Computed values

We ran PBEsol+D3 on Sr2SiF8 (space group C2/m) and found that its average volume per atom is 14 A^3/atom.
When Ti2NbGe2Si4 (space group C222) is calculated with MACE-MPA-0 (machine-learned potential), the average volume per atom is 15 A^3/atom.
When platinum trifluoride (space group R-3c) is calculated with LDA, the average volume per atom is 12 A^3/atom.
When MgHgPb2P4 (space group I-4) is calculated with PBEsol+D3(BJ), the average volume per atom is 26 A^3/atom.
When LuFClI (space group R3m) is calculated with r²SCAN+D3(BJ), the average volume per atom is 24 A^3/atom.
When CaRhP (space group P63/mmc) is calculated with r²SCAN+SOC, the average volume per atom is 19 A^3/atom.
When C4SiGe5 (space group Cm) is calculated with GFN1-xTB (tight binding), the average volume per atom is 14 A^3/atom.
When CaAg2Ge2 (space group I4/mmm) (-2% uniaxial strain along [110]) is calculated with HSE06, the average volume per atom is 20 A^3/atom. When unstrained CaAg2Ge2 (I4/mmm) is measured, the volume is 20.49 Å³/atom (diffraction).
When K3Br2ClF6 (space group C2/m) is calculated with HSE06, the average volume per atom is 24 A^3/atom.
When GaBNP (space group P3m1) (-4.5% biaxial strain parallel to (10-10)) is calculated with PET-OMat-S (machine-learned potential), the average volume per atom is 11 A^3/atom.
When Sc6IrRuPt4 (space group C2/m) is calculated with r²SCAN, the average volume per atom is 17 A^3/atom.
When MgCuAl (space group Imma) (P = 20 GPa) is calculated with PET-OMAD-S (machine-learned potential), the average volume per atom is 13 A^3/atom.
When Hf2ZrRh (space group P4/mmm) is calculated with LDA, the average volume per atom is 18 A^3/atom.
We ran LDA on Hg7Se6Te (space group R3m) and found that its average volume per atom is 29 A^3/atom.
When Hf5BN4 (space group I4/m) (P = 6 GPa) is calculated with PBEsol, the average volume per atom is 12 A^3/atom.
We ran HISS on Pb2CoZnO2Se2 (space group P3m1) (remark: not the ground state) and found that its average volume per atom is 21 A^3/atom.
We ran mBEEF on NaPdO6Br (space group P312) and found that its average volume per atom is 12 A^3/atom.
We ran HSE03 on RhNiZn2 (space group P4/mmm) and found that its average volume per atom is 13 A^3/atom.
When strontium metasilicate (space group Pm-3m) (P = 10 GPa) is calculated with MACE-MPA-0 (machine-learned potential), the average volume per atom is 10 A^3/atom. Experimentally, SrSiO3 (C2/c) at ambient pressure has a volume of 14.87 Å³/atom (293 K, diffraction).
When HfSn3S3Se5 (space group P3m1) (uniaxial strain ∥ [11-20]: +1%) is calculated with SevenNet-0+D3(BJ) (machine-learned potential), the average volume per atom is 24 A^3/atom.
We ran rVV10 on Tl4O4ClFI2 (space group Fmm2) and found that its average volume per atom is 23 A^3/atom.
When In7NP3As3 (space group R3m) is calculated with PBEsol, the average volume per atom is 25 A^3/atom.
When AgCu2SbTe4 (space group I-42m) (at 4 GPa) is calculated with r²SCAN+SOC, the average volume per atom is 28 A^3/atom.
We ran HSE06 on SnCdSe2 (space group P-4m2) and found that its average volume per atom is 33 A^3/atom.